AlB4N5 (R3m) was studied in GFN1-xTB (tight binding), where its elastic constant C33 equals 652.0 GPa and its elastic constant C44 equals 172.2 GPa.
Within PBE, RbKH2 (R-3m) is found to have an elastic constant C33 of 25.09 GPa, an elastic constant C44 of 10.18 GPa, a Poisson's ratio (Hill average) of 0.202, a longitudinal speed of sound in a polycrystal of 3.495 km/s, a transverse speed of sound in a polycrystal of 2.135 km/s and an elastic Debye temperature of 239.9 K.
CuAl2SiN4 (P-6m2) was studied in PBEsol, where its elastic constant C33 equals 316.4 GPa and its elastic constant C44 equals 98.66 GPa.
Within PBEsol, HfTi2N2O (I4mm) is found to have an elastic constant C33 of 498.9 GPa, an elastic constant C44 of 86.82 GPa, a Poisson's ratio (Hill average) of 0.282, a longitudinal speed of sound in a polycrystal of 7.160 km/s, a transverse speed of sound in a polycrystal of 3.944 km/s and an elastic Debye temperature of 603.5 K.
SnGe2SeTe2 (P3m1) was studied in LDA, where its elastic constant C33 equals 52.51 GPa, its elastic constant C44 equals 36.48 GPa, its Poisson's ratio (Hill average) equals 0.236, its longitudinal speed of sound in a polycrystal equals 3.620 km/s, its transverse speed of sound in a polycrystal equals 2.128 km/s and its elastic Debye temperature equals 237.4 K.
Within PBEsol, LiNbO3-type MgSiO3 is found to have an elastic constant C33 of 382.7 GPa, an elastic constant C44 of 141.7 GPa, a Poisson's ratio (Hill average) of 0.236, a longitudinal speed of sound in a polycrystal of 10.45 km/s, a transverse speed of sound in a polycrystal of 6.142 km/s and an elastic Debye temperature of 996.2 K. In experiments on MgSiO3 (Pnma), the transverse speed of sound is 6.56 km/s (isotropic average of Brillouin elastic constants). In experiments on MgSiO3 (enstatite, Pbca), the Debye temperature is 731 K (from elastic constants, from room-temperature mean sound velocity). In experiments on MgSiO3 (orthorhombic), the Poisson's ratio is 0.216 (single crystal, 298 K, Hill average from single-crystal elastic constants, Brillouin scattering). In experiments on MgSiO3 (perovskite, Pnma), the longitudinal speed of sound is 10.94 km/s (298 K, isotropic average).
Within PBEsol, InGa3C3 (P-6m2) is found to have an elastic constant C33 of 245.1 GPa and an elastic constant C44 of 6.86 GPa.
KAgIn2Se2 (P-3m1) was studied in PBE, where its elastic constant C33 equals 54.85 GPa and its elastic constant C44 equals 20.39 GPa.